Calculated properties

| Compound | Symmetry | System | Method | Result | observed |
|---|---|---|---|---|---|
| ScGaAlN3 | I4mm | +1.6% uniaxial strain along [001] | DFT-PBEsol | energy relative to the unstrained cell 1.893 meV/atom; uniaxial stress, positive in tension 3.974 GPa | - |
| RhGaLi$_{2}$O$_{4}$ | P2/m | - | DFT (r2SCAN) | density 5.709 g/cm³; mean distance to the nearest neighbour 2.038 Å; lattice constant a 5.060 Å; lattice constant b 2.967 Å; lattice constant c 5.156 Å; β of the conventional cell 109.7 ° | - |
| KNbO3 | Amm2 | -1.6% biaxial strain in the (010) plane | optB88-vdW | theoretical band gap 2.00 eV | - |
| CoSbS | P2$_{1}$3 | - | DFT-PBEsol | volume 15.9 Å³ per atom | CoSbS (Pmn21): volume = 17.15 Å³/atom (diffraction) |
| TiS | P-6m2 | strained +1.5% in shear between [1-100] and [0001] | GFN1-xTB (tight binding) | lowest optical phonon at the zone centre (negative if imaginary) 238.7 cm⁻¹ | - |
| elpasolite CuKCs$_{2}$F$_{6}$ | - | -1.6% equibiaxial strain in (111) | hybrid DFT (HSE06) | lattice constant a 8.978 Å; density 4.432 g/cm³; mean distance to the nearest neighbour 2.219 Å; shortest distance from Cs to its first shell of neighbours 3.160 Å; longest distance from Cs to its first shell of neighbours 3.262 Å; strain normal to the (111) plane 1.529 % | unstrained CuKCs2F6 (Fm-3m): a = 8.894 Å (diffraction) |
| Cd$_{2}$B | P-3m1 | - | r²SCAN+SOC | theoretical band gap 0.00 eV | - |
| SnZrS$_{2}$Te$_{2}$ | P3m1 | +1.5% axial strain along [11-20] at fixed cross-section | HSE06+D3(BJ) | density of states within about 0.2 eV of the Fermi level 0.076 states/eV per atom; energy relative to the unstrained cell 1.578 meV/atom; uniaxial stress, positive in tension 1.332 GPa | - |
| Al$_{2}$InBSb$_{4}$ | Amm2 | - | BEEF-vdW | density of states within about 0.2 eV of the Fermi level 0.069 states/eV per atom | - |
| GaCa$_{3}$O | Pm-3m | - | SOGGA11 | volume 23.7 Å³ per atom | - |
| ZrMgNa$_{2}$Se$_{4}$ | P2/m | - | DFT (r2SCAN) | lowest optical phonon at the zone centre (negative if imaginary) 60.73 cm⁻¹ | - |
| SrCu2GeSi | I4mm, #107 | on the lattice of SrAg2GeSi | HISS | density of states within about 0.2 eV of the Fermi level 0.305 states/eV per atom | - |
| Zn$_{3}$MgS$_{2}$Se$_{2}$ | R3m | under uniaxial strain of -1% in the [0001] direction | BEEF-vdW | energy relative to the unstrained cell 0.711 meV/atom; uniaxial stress, positive in tension -0.922 GPa | - |
| WTiNa$_{2}$N$_{4}$ | I-4 | - | DFT-PBEsol | mean electronic relative permittivity 6.424; long-wavelength refractive index (mean over directions) 2.535; birefringence (extraordinary less ordinary index) 0.209 | - |
| hcp Ir | P63/mmc | +3.6% biaxial strain in the (11-20) plane | DFT (r2SCAN) | density of states within about 0.2 eV of the Fermi level 1.250 states/eV per atom; mean Fermi velocity 5.197 10⁵ m/s; energy relative to the unstrained cell 76.26 meV/atom; mean in-plane stress, positive in tension 22.43 GPa | - |
| zincblende InN | - | - | DFT (r2SCAN) | lattice constant a 4.999 Å; density 6.849 g/cm³; mean distance to the nearest neighbour 2.165 Å; shortest distance from N to its first shell of neighbours 2.165 Å; longest distance from N to its first shell of neighbours 2.165 Å | a = 4.98 Å (cubic, 300 K), density = 6.97 g/cm³ (cubic, X-ray) |